Computed values

Formula	Symmetry	System	Theory	Remark	Result	expt.
Co	Fm-3m	+1.5% uniaxial strain along [111], other dimensions held	SevenNet-l3i5 (machine-learned potential)	-	energy relative to the unstrained cell 2.028 meV/atom; uniaxial stress, positive in tension 4.056 GPa	-
rhombohedral Zr3Si3N8	R-3m, #166	-	DFT (PBE)	-	hole mass (harmonic mean over directions) 0.644 m_e	-
BAlP2	R3m	-	DFT (PBEsol)	-	density 2.615 g/cm³; mean distance to the nearest neighbour 2.076 Å; lattice constant a 3.506 Å; lattice constant c 17.86 Å; mean distance from the B site to its 4 nearest neighbours 2.075 Å	-
cubic InN	-	at 3 GPa	DFT (PBE)	-	volume 15.7 Å³/atom	InN (P63mc) at ambient pressure: volume = 15.39 Å³/atom (diffraction)
w-BN	P63mc, #186	-2.25% biaxial strain in the (0001) plane	GW (G0W0 from PBEsol)	-	calculated smallest direct gap 10.04 eV	BN (hexagonal (layered), P63/mmc): smallest direct gap = 6.42 eV (film, 300 K, photocurrent excitation spectroscopy)
monoclinic GaAlP2 (gallium aluminum phosphide)	Cm, #8	Cm order with 44% unlike pairs	MACE-MPA-0+D3(BJ) (machine-learned potential)	-	energy of formation -0.49 eV/atom	-
β-Si3N4	-	+3% biaxial strain in the (11-20) plane	PET-OMAD-S+D3(BJ) (machine-learned potential)	-	energy relative to the unstrained cell 25.05 meV/atom; mean in-plane stress, positive in tension 12.57 GPa	-
trigonal TiCrSe2 (titanium chromium selenide)	P-3m1, #164	on the lattice of TiMoSe2	DFT (PBE)	-	net moment 0.72 μB/atom	-
tetragonal NaLaPb2O6 (sodium lanthanum lead oxide)	I-42m, #121	on the lattice of NaLaSn2O6	DFT (PBE)	-	hole mass (harmonic mean over directions) 0.645 m_e	-
θ-Al2O3	C2/m, #12	-	SevenNet-0+D3(BJ) (machine-learned potential)	-	volume 9.5 Å³/atom	volume = 9.37 Å³/atom (diffraction)
tetragonal Ni-Al compound NiAl2	I4/mmm, #139	-	PW91	-	density of states within about 0.2 eV of the Fermi level 0.255 states/eV per atom; mean Fermi velocity 8.203 10⁵ m/s	-
monoclinic WMo3S3Te5	Pm, #6	at 4 GPa	GW (G0W0 from PBE)	-	calculated smallest direct gap 1.165 eV	-
rhombohedral Y2Sc2InN5 (yttrium scandium indium nitride)	R3m, #160	-	DFT (PBE)	-	mean electron mass 0.36 m_e	-
Ca3Ag3AsP2	P-62m	P-62m order with 44% unlike pairs	r2SCAN+D3(BJ)-ATM	-	energy relative to the P-62m order with 67% unlike pairs 3.925 meV/atom	-
monoclinic La2NiSnO6 (lanthanum nickel tin oxide)	P21/c, #14	spins ferromagnetic	PBEsol+U	-	largest spin moment on one atom 1.793 μB	-
orthorhombic LiGaAsCl	I212121, #24	+2% biaxial strain in the (010) plane	DFT (PBEsol)	-	calculated smallest direct gap 1.137 eV	-
orthorhombic Mn-Fe-Ni compound MnFeNi6	Cmmm, #65	+3% biaxial strain in the (001) plane	r2SCAN+rVV10	-	density of states within about 0.4 eV of the Fermi level 0.512 states/eV per atom; spin polarisation near the Fermi level -41.09 %; largest spin moment on one atom 3.541 μB	-
trigonal YInN2 (yttrium indium nitride)	P-3m1, #164	at 4 GPa	DFT (PBEsol)	-	lattice constant a 3.356 Å; lattice constant c 16.16 Å; density 7.322 g/cm³; mean distance to the nearest neighbour 2.355 Å; shortest distance from In to its first shell of neighbours 2.340 Å; longest distance from In to its first shell of neighbours 2.342 Å	-
tetragonal Cd4SnSiO8	I-4, #82	-	DFT (PBEsol)	-	calculated band gap 0.96 eV	-
red HgI2	-	-	rev-vdW-DF2	-	shear modulus (Hill average) 5.47 GPa; Young's modulus (Hill average) 14.52 GPa; elastic constant C11 29.73 GPa; elastic constant C12 5.04 GPa; elastic constant C13 10.94 GPa	shear modulus = 5.85 GPa (tetragonal, 293 K, Hill average from single-crystal constants, ultrasonic pulse)
tetragonal NaLiCl2 (sodium lithium chloride)	P4/mmm, #123	-	WC	without LO-TO splitting	top optical phonon 245 cm-1	-
monoclinic GeSiO4	P2, #3	-	DFT (PBEsol)	-	lowest optical phonon at the zone centre (negative if imaginary) 62.11 cm⁻¹; mean electronic relative permittivity 2.816; long-wavelength refractive index (mean over directions) 1.678	-
tetragonal RuCoSi4 (ruthenium cobalt silicide)	P4/mmm, #123	at 8 GPa	DFT (PBE)	-	lattice constant a 3.678 Å; lattice constant c 5.915 Å; density 5.651 g/cm³; mean distance to the nearest neighbour 2.304 Å; shortest distance from Ru to its first shell of neighbours 2.449 Å; longest distance from Ru to its first shell of neighbours 2.449 Å	-
monoclinic Sc2AlGaSiO8	Cm, #8	-1% biaxial strain in the (010) plane	DFT (LDA)	-	calculated smallest direct gap 3.701 eV	-
orthorhombic NbBi2O6 (niobium bismuth oxide)	Pbca, #61	at 20 GPa	DFT (LDA)	-	density of states within about 0.4 eV of the Fermi level 0.344 states/eV per atom	-
cubic InP	F-43m, #216	-1.5% biaxial strain in the (001) plane	CHGNet 0.3.0 (machine-learned potential)	without LO-TO splitting	top optical phonon 187 cm-1	unstrained InP (zinc blende (B3), F-43m): highest zone-centre phonon = 306.9 cm⁻¹ (confocal micro-Raman)
rhombohedral CoZnTe2 (cobalt zinc telluride)	R-3m, #166	-	MACE-MPA-0 (machine-learned potential)	-	energy of formation -0.08 eV/atom	-
W4SeS7	R3m	+0.5% biaxial strain in the (0001) plane	vdW-DF-C09	-	calculated band gap 0.87 eV	-
rhombohedral Ir-Al compound IrAl3	R-3m, #166	-1.6% uniaxial strain along [1-100]	DFT (PBEsol)	-	volume 14.9 Å³/atom	-
tetragonal Cd2SO	P4/mmm, #123	-0.5% biaxial strain in the (110) plane	DFT (r2SCAN)	-	calculated band gap 0.63 eV	-
tetragonal Cs3HI2	P4/mmm, #123	-	PBE+D3(BJ)	-	density 3.311 g/cm³; mean distance to the nearest neighbour 3.472 Å; lattice constant a 5.247 Å; lattice constant c 11.90 Å; mean distance from the Cs site to its first shell of neighbours 3.593 Å	-
rutile VO2	-	-	MACE-MPA-0 (machine-learned potential)	-	elastic constant C44 84.75 GPa; Poisson's ratio (Hill average) 0.321; longitudinal speed of sound in a polycrystal 8.539 km/s; transverse speed of sound in a polycrystal 4.381 km/s; elastic Debye temperature 670.5 K	VO2 (P21/c): Debye temperature = 750 K